Computed values

2H-WTe2, -1.5% biaxial strain in the (0001) plane by rev-vdW-DF2 => lattice strain perpendicular to the (0001) planes 0.762 %
trigonal CuP2BiSe6 (P-31c), -0.75% uniaxial strain along [11-20] by revPBE+D3 => calculated energy band gap 0.53 eV; vs experiment: unstrained CuP2BiSe6 (P-31c): band gap = 1.2 eV (powder, 295 K, diffuse reflectance)
ZnS (P6422) by r2SCAN+D3(BJ) => volume 17.4 Å^3/atom; vs experiment: ZnS (10-layer polytype, P63mc): volume = 19.76 Å³/atom (diffraction)
zinc-blende Si0.5Ge0.5, +2.4% biaxial strain in the (110) plane by PET-MAD-S 1.6 (machine-learned potential) => volume 22.2 Å^3/atom
tetragonal Ca2PdHgO4 (calcium palladium mercury oxide) (P4/mmm) by SevenNet-0 (machine-learned potential) => ΔH_f -1.44 eV/atom
rhombohedral BaTiO3 (R3m), at 15 GPa by r²SCAN => calculated energy band gap 2.45 eV; vs experiment: BaTiO3 (P4mm) at ambient pressure: band gap = 3.1 eV (bulk)
rhombohedral AgCo intermetallic (R-3m), on the lattice of RhCo by vdW-DF2 => total magnetic moment per atom 0.79 μ_B/atom
monoclinic BaO6BrCl (Cc) by MACE-MPA-0+D3(BJ) (machine-learned potential) => arithmetic mean of the Voigt and Reuss shear moduli 12.11 GPa, VRH Young's modulus 29.56 GPa, ν (Hill average) 0.221, longitudinal sound speed in the polycrystalline material 3.064 km s⁻¹, polycrystalline transverse sound velocity 1.835 km s⁻¹, Debye temperature from elastic constants 231.1 K
GeSe, nanosheet by r2SCAN+rVV10 => CBM depth below vacuum 3.27 eV
CuSe2NbO7 (Cmcm) by MACE-MPA-0+D3(BJ) (machine-learned potential) => volume 13.6 Å^3/atom
hexagonal Sc2InAlO6 (scandium indium aluminum oxide) (P-6m2) by r²SCAN => ΔH_f -3.10 eV/atom
TiNbCo4 (F-43m), -1.5% biaxial strain in the (001) plane by PBE => density of states within about 0.2 eV of the Fermi energy 1.472 states/eV per atom, spin polarization near the Fermi level -7.56 %, highest spin moment of any atom 0.341 μB, strain energy 6.580 meV/atom, direction-averaged in-plane stress σ_ip (positive for tension) -5.668 GPa
trigonal FeCoNi intermetallic (P3m1), +1.2% shear strain between [0001] and [1-100] by PET-OMat-S (machine-learned potential) => strain energy 0.172 meV/atom, σ_shear 0.422 GPa
cubic ordered Si0.875Ge0.125 (P-43m) by GW (G₀W₀@PBE) => calculated energy band gap 0.85 eV
tetragonal HfZrGe2O8 (I-4), +2% biaxial strain in the (100) plane by MACE-MPA-0 (machine-learned potential) => volume 11.0 Å^3/atom
SnMoTe4 (P21/m), at 4 GPa by PBE+D3(BJ) (remark: doubtful) => lattice parameter b 3.412 Å, unit cell dimension c 13.85 Å, mean nearest-neighbour distance 2.879 Å, distance from tin to the closest atom in its first coordination shell 2.960 Å, change in cell volume -7.788 %
hexagonal WSiC2 (P6_3mc) by r²SCAN => volume 11.7 Å^3/atom
SrGa2As2 (P21/c) by PBEsol+D3(BJ) => m_e* 0.31 mₑ
orthorhombic ordered Hf0.25Ti0.75O2 (Immm) by GFN1-xTB (tight binding) (remark: doubtful) => m_e* 1.97 mₑ
trigonal ordered AlSe0.75S0.25 (P3m1) by PBE+D3(BJ) => density ρ 3.301 g/cm3, mean nearest-neighbour distance 2.418 Å, lattice parameter a 3.685 Å, avg. NN distance at the Al site (4 neighbors) 2.454 Å
cubic CaVO3, at 9 GPa by PBE => volume 10.5 Å^3/atom
orthorhombic MnFePtNi intermetallic (Pmmm) by r²SCAN => density of states within about 0.2 eV of the Fermi energy 0.459 states/eV per atom, mean carrier speed at the Fermi energy 5.069 10⁵ m/s, spin polarization near the Fermi level -48.65 %, highest spin moment of any atom 3.929 μB
orthorhombic RhIr3O8 (rhodium iridium oxide) (Cmmm), -1% biaxial strain in the (001) plane by MACE-MPA-0 (machine-learned potential) => strain energy 2.574 meV/atom, direction-averaged in-plane stress σ_ip (positive for tension) -3.809 GPa
BN, sheet by HSE06@PBE => IP 6.62 eV
cubic Ag2Se (silver selenide) (Fm-3m) by PW91 => ΔH_f -0.02 eV/atom; vs experiment: Ag2Se (P212121): formation enthalpy = -37.67 kJ/mol
rhombohedral AgCuNiSn intermetallic (R3m) by r²SCAN => volume 15.2 Å^3/atom
orthorhombic MgCdSn2O4 (magnesium cadmium tin oxide) (Amm2) by PBE => lattice parameter a 3.257 Å, lattice parameter b 9.050 Å, unit cell dimension c 8.534 Å, density ρ 5.786 g/cm3, mean nearest-neighbour distance 2.137 Å
tetragonal ordered Sn0.125Ge0.125Si0.75 (P-42m), +2.25% uniaxial strain along [110] by PBEsol (remark: doubtful: the gap is so narrow that the bands may be crossed or inverted) => calculated energy band gap 0.05 eV
fcc Fe by EAM (force field) (remark: not the ground state) => arithmetic mean of the Voigt and Reuss shear moduli 28.67 GPa, VRH Young's modulus 78.59 GPa, elastic stiffness coefficient c11 105.6 GPa, elastic stiffness coefficient c12 98.76 GPa, elastic stiffness coefficient c44 80.00 GPa, ν (Hill average) 0.370; vs experiment: Young's modulus = 120 GPa (austenite (fcc), 1185 K, dynamic technique), C11 = 154 GPa (fcc, 1428 K), C12 = 122 GPa (γ (fcc), single crystal, 1428 K, adiabatic, approximate), C44 = 77 GPa (fcc, 1428 K); Fe (α bcc, Im-3m): shear modulus = 82 GPa; Fe (α, bcc, Im-3m): Poisson's ratio = 0.28
orthorhombic TiW intermetallic (Cmmm) by EAM (force field) => volume 16.8 Å^3/atom
PdTaNbTe6 (palladium tantalum niobium telluride), nanosheet by LDA => density of states within about 0.2 eV of the Fermi energy 0.265 states/eV per atom
ScTaO2 (Pnnm), +0.5% biaxial strain in the (100) plane by PBEsol => volume 10.7 Å^3/atom